DFT results

Crystal  Symmetry  Case  Theory  Atomic volume [A^3/atom]  expt.
ScAlB4  Pmmm  -  LDA  8.8  -
Ba3MoO6  C2/m  -  r2SCAN  16.9  -
Pt2CuAl  Pmmm  -  PBEsol  13.6  -
MgCdSi2P4  I-4  -  PET-MAD-S 1.6 (machine-learned potential)  21.1  -
YPdAg4  F-43m  -  r²SCAN+SOC  18.8  -
L12 Pt3Pb  Pm-3m  -  PBEsol  16.8  volume 16.71 Å³/atom (diffraction)
Ag2In2Se3S  Pm  +1% strain applied along the [010] axis  PBEsol  26.7  -
lithium antimonide  Fm-3m  -  PET-OMat-S+D3(BJ) (machine-learned potential)  16.0  volume 17.75 Å³/atom (diffraction)
NbTaW2Si2  Fmm2  -  r2SCAN  15.2  -
molybdenum(III) oxide  R-3c  +1% strain applied along the [11-20] axis  r2SCAN  10.5  -
B6P2AsSb3  P3m1  ε_biax = -2.4% in the (10-10) plane  PBEsol  14.4  -
HHgCl3  P-1  at 1.5 GPa  rVV10  22.4  -
Tl2CdZnF6  P4/mmm  -  r2SCAN  15.6  -
Mg2Lu2Zr  I4/mmm  -  PBEsol  24.4  -
ZnPbBiSb  Cc  -  SG4  33.5  -
zircon-type hafnium silicate  -  ε_biax = +2% in the (100) plane  WC  11.0  unstrained HfSiO4 (I41/amd): volume 10.73 Å³/atom (diffraction)
Ga4AlN4As  I-4m2  -  r²SCAN+SOC  13.0  -
AuBe  P213  -  PBEsol  12.6  volume 12.71 Å³/atom (diffraction)
TaCu3  P-6m2  -  MACE-MPA-0 (machine-learned potential)  13.9  -
Nb2CrRu  Fm-3m  -  r2SCAN  15.2  -
Nb2PtNi  I4/mmm  -  r²SCAN+rVV10  15.0  -
HfSnPt2Se8  P2/m  -  vdW-DF-cx  23.5  -
B5N2As3  R3m  pressurized to 3 GPa  HSE03  10.3  -
MgHf4Zn  P4/mmm  -  HSEsol  20.8  -